Calculations on ordered InAl₀.₅Ga₀.₅Se₃ [R3m] with PET-MAD-S 1.6+D3(BJ) (machine-learned potential) yield a volume of 25.3 Å³/atom. Calculations on Sc2VAsO8 [I-4] with CHGNet 0.3.0 (machine-learned potential) yield a volume of 10.7 Å³/atom. With r²SCAN+D3(BJ), we obtain for C₂₈H₂₂O₂S₄ [P2₁/c] (at 1 gigapascals) a volume of 9.9 Å³/atom. In the lab, C28H22O2S4 (P21/c) at ambient pressure shows a volume of 10.96 Å³/atom (173 K, diffraction). Calculations on F₂Fe₂OSe₂Sr₂ [I4/mmm] (spins antiparallel between neighbouring (101) planes) with DFT-PBEsol yield a volume of 16.3 Å³/atom. Calculations on Al₂Ni₃PdTi₂ [P3m1] with PET-OMat-S (machine-learned potential) yield a volume of 14.0 Å³/atom. With mBEEF, we obtain for Ca₂O₃Ta [Immm] (at 16 gigapascals) a volume of 11.4 Å³/atom. Calculations on HfRuNiSi2 [Cccm] with DFT (LDA) yield a volume of 13.9 Å³/atom. With SevenNet-0 (machine-learned potential), we obtain for HfNbO₄ [I4̄m2] a volume of 13.8 Å³/atom.